Ag2ScY3 in P4/mmm, #123, (101) surface plane, 17.0 Å thin film by DFT-r2SCAN → mean NN distance 3.108 Å, z_max − z_min of the slab's atomic positions 15.76 Å, smallest interatomic separation 2.977 Å
Pt5Mg2Sb in Pbam, #55, neutral missing antimony atom (v_Sb), 32 atoms/cell by MS-B86bl → density of states N(E) averaged over approximately EF ± 0.4 eV 0.326 states/eV per atom
Co3In2O8 in C2/m, (110) surface, 14.8 Å film by DFT-r2SCAN → γ_surf 1.4 J/m2
RbAlS2 in Ama2, (110) surface, 5.2 Å film by r2SCAN+SOC (remark: doubtful: it includes the strain energy of another functional's geometry) → γ_surf 0.5 J/m2
SnTiS2Se2 in P3m1, #156, neutral missing sulfur atom (v_S) (site 3 of 4), supercell size: 48 atoms, reference: pure elements by rVV10 → formation energy E_f 1.9 eV
2H-MoTe2, scandium replacing molybdenum (Sc_Mo), 1 in every 8 substituted by rVV10 (remark: doubtful: the moment doesn't fit the electron count, so bands are partly filled on this k-mesh) → total spin moment per cell 2.701 μ_B, highest spin moment of any atom 0.613 μ_B
Ti6CSb2 in Fm-3m by DFT-PBEsol → density of states N(E) averaged over approximately EF ± 0.2 eV 0.989 states/eV per atom, GH 28.64 GPa, VRH Young's modulus 80.59 GPa, elastic tensor component C11 149.2 GPa, elastic tensor component C12 141.2 GPa, elastic tensor component C44 77.49 GPa
HgZn4SeTe4 in Cm, (010) surface, 8.6 Å film by PET-MAD-S 1.6 (machine-learned potential) → γ_surf 0.3 J/m2
SnCu2S3 in Fdd2, #43 by r2SCAN+SOC (remark: doubtful: it includes the strain energy of another functional's geometry) → formation energy from the elements -0.4 eV per atom; vs lab value: SnCu2S3 (Cc): formation enthalpy = -263.8 kJ/mol, or -0.4557 eV/atom (powder, measured enthalpy of 2CuS + SnS reaction)
ThCr2Si2-type BaRh2As2 in I4/mmm, (101) surface, 3.8 Å film by DFT-PBEsol → density of states N(E) averaged over approximately EF ± 0.2 eV 1.138 states/eV per atom
CuIrLa in C2/m, #12, neutral hydrogen interstitial (H_i), 36 atoms/cell by DFT-r2SCAN → largest displacement of a host atom 0.227 Å
Al2Ga2SrBa in P4mm, #99, neutral missing gallium atom (v_Ga) (site 1 of 2), supercell size: 24 atoms, reference: pure elements by DFT-r2SCAN → formation energy E_f 2.2 eV